Simulation summary

* BaZnF4 (barium zinc fluoride) (Cmc2_1): MS2 a 4.211 Å, unit-cell edge length b 14.500 Å, lattice constant c 5.827 Å [experiment: a = 4.191, b = 14.528, c = 5.837 Å (100 K, diffraction, on the paper's own axes)]
* Bi2MnTe4 (manganese bismuth telluride) (R-3m): r2SCAN+rVV10 a 4.311 Å, lattice constant c 41.716 Å [experiment: a = 4.324, c = 40.888 Å (295 K, X-ray powder diffraction)]
* Eu3S4 (trieuropium tetrasulfide) (I-43d): r2SCAN+D4 E_form -2.23 eV/atom
* zircon-type ScPO4 (I41/amd): B3LYP theoretical min. direct gap 6.99 eV